Calculated properties

We ran DFT-PBEsol on MoPt<sub>2</sub>Cu [P4/mmm] (remark: without LO-TO splitting) and found that its ω<sub>max</sub>(Γ) is 243 cm⁻¹.
When Hf2PtSe3STe2 [Cm] (+3% biaxial strain in the (001) plane, other dimensions held) is calculated with SevenNet-l3i5+D3(BJ) (machine-learned potential) (remark: without LO-TO splitting), the ω<sub>max</sub>(Γ) is 294 cm⁻¹.
We ran SevenNet-l3i5 (machine-learned potential) on Ge2Sn4Se5Te [P3m1] (remark: without LO-TO splitting) and found that its ω<sub>max</sub>(Γ) is 176 cm⁻¹.
We ran DFT-HSE06 on NiRu3Cu8 [P-3m1] (remark: without LO-TO splitting) and found that its ω<sub>max</sub>(Γ) is 247 cm⁻¹.
We ran DFT-PBEsol on ordered Ta<sub>0.25</sub>Nb<sub>0.75</sub>N [Cmm2] (remark: without LO-TO splitting) and found that its ω<sub>max</sub>(Γ) is 575 cm⁻¹.
When cubic BaSi<sub>2</sub> (-2.4% (001) biaxial strain) is calculated with PBEsol+D3(BJ)-ATM+SOC (remark: without LO-TO splitting), the ω<sub>max</sub>(Γ) is 414 cm⁻¹. Experimentally, BaSi2 (orthorhombic, Pnma) has a highest zone-centre phonon of 486 cm⁻¹ (film, Raman microscopy).
When BaZnOSe [P3m1] (on the lattice of BaZnOTe) is calculated with HISS+SOC (remark: without LO-TO splitting), the ω<sub>max</sub>(Γ) is 521 cm⁻¹.
We ran DFT-r2SCAN on YIrH6 [R-3m] (remark: without LO-TO splitting) and found that its ω<sub>max</sub>(Γ) is 2219 cm⁻¹.
When Cd<sub>4</sub>LaY [F-43m] (lattice parameters set to Mg<sub>4</sub>LaY values) is calculated with DFT-r2SCAN (remark: without LO-TO splitting), the ω<sub>max</sub>(Γ) is 145 cm⁻¹.
When NaLiBe<sub>2</sub>Sb<sub>2</sub> [P-3m1] is calculated with DFT-PBEsol (remark: without LO-TO splitting), the ω<sub>max</sub>(Γ) is 482 cm⁻¹.
When beta-InSe (uniaxial strain ∥ [11-20]: -1%) is calculated with rVV10 (remark: without LO-TO splitting), the ω<sub>max</sub>(Γ) is 213 cm⁻¹. Experiment gives unstrained InSe (P63/mmc) a highest zone-centre phonon of 227 cm⁻¹ (micro-Raman at room temperature).
We ran MACE-MPA-0 (machine-learned potential) on TaNi<sub>6</sub>Sn [P4/mmm] (remark: without LO-TO splitting) and found that its ω<sub>max</sub>(Γ) is 246 cm⁻¹.